First-principles data

We ran PBEsol+D3(BJ) on MgLu<sub>2</sub>GeO<sub>6</sub> (R3) (+1.2% biaxial strain in the (0001) plane) and found that its calculated band gap is 3.93 eV.
When Sn<sub>3</sub>C (R-3m) is calculated with hybrid DFT (HSE06), the calculated band gap is 0.00 eV.
We ran hybrid DFT (HSE06) on Nb<sub>4</sub>Rh<sub>4</sub>Sn<sub>3</sub>Sb (P-43m) (+1% biaxial strain in the (111) plane, other dimensions held) and found that its calculated band gap is 0.00 eV.
When Ag<sub>2</sub>Cu<sub>3</sub>Al<sub>2</sub> (C2/m) (-3% uniaxial strain along [001]) is calculated with HSE12, the calculated band gap is 0.00 eV.
When Pd<sub>2</sub>GeO<sub>6</sub> (C2/m) is calculated with DFT (r2SCAN), the calculated band gap is 1.49 eV.
We ran hybrid DFT (HSE06) on TaCu3Al2 (P4/mmm) and found that its calculated band gap is 0.00 eV.
We ran r²SCAN+D3(BJ) on HfPtS<sub>4</sub> (P-3m1) and found that its calculated band gap is 0.96 eV.
When GaAl<sub>3</sub>AsSb<sub>3</sub> (P3m1) (+2.4% uniaxial strain along [0001]) is calculated with DFT (r2SCAN), the calculated band gap is 0.00 eV.
We ran hybrid DFT (HSE06) on GaAl<sub>2</sub>PAs<sub>2</sub> (I-4m2) (-1% uniaxial strain along [001]) and found that its calculated band gap is 2.09 eV.
When Cs2O8IBr (I-4m2) (+1.5% biaxial strain in the (001) plane) is calculated with DD-RSH-CAM, the calculated band gap is 8.21 eV.
When MgSnSeO<sub>6</sub> (P312) is calculated with hybrid DFT (HSE06), the calculated band gap is 3.73 eV.
When Ti<sub>3</sub>NbN<sub>4</sub> (I4/mmm) is calculated with rVV10, the calculated band gap is 0.00 eV.
When Ti<sub>4</sub>AuIn<sub>3</sub> (P4/mmm) is calculated with vdW-DF2, the calculated band gap is 0.00 eV.
When MoCo (P4/mmm) (on the lattice of MoIr) is calculated with hybrid DFT (HSE06), the calculated band gap is 0.00 eV.
When HfPtS<sub>2</sub>Se<sub>2</sub> (C2/m) is calculated with evGW@r²SCAN, the calculated band gap is 1.34 eV.
We ran MS-PBEl on Zr3VN2 (Amm2) and found that its calculated band gap is 0.00 eV.
We ran hybrid DFT (HSE06) on HfTiN<sub>2</sub>O (I4mm) (-0.8% biaxial strain in the (110) plane) and found that its calculated band gap is 2.07 eV.
We ran HSE03 on Cd2Zn3O5 (I-4m2) and found that its calculated band gap is 1.38 eV. In the lab, Cd0.4Zn0.6O (alloy, wurtzite, P63mc) shows an optical gap of 2.95 eV (direct, electrodeposited polycrystalline film, optical transmission).
When TiIrGe (P-6m2) is calculated with hybrid DFT (HSE06), the calculated band gap is 0.00 eV. Experiment gives TiIrGe (Pnma) a band gap of 0 eV (a metal, no gap).
We ran revTPSS on K2Ag2ThS4 (C2/m) (+0.8% uniaxial strain along [100]) and found that its calculated band gap is 1.60 eV.
We ran hybrid DFT (HSE06) on PbTi<sub>4</sub>O<sub>9</sub> (C2) (on the lattice of PbGe4O9) and found that its calculated band gap is 4.29 eV.
We ran WC on SrLaAgCu (F-43m) and found that its calculated band gap is 0.00 eV.
When aluminum vanadate (AlVO<sub>4</sub>) (C2/m) is calculated with r²SCAN0, the calculated band gap is 5.41 eV.
We ran TPSS on ilmenite-type SnTiO3 (R-3) and found that its calculated band gap is 1.28 eV. As measured, it has a band gap of 1.82 eV (powder, diffuse reflectance).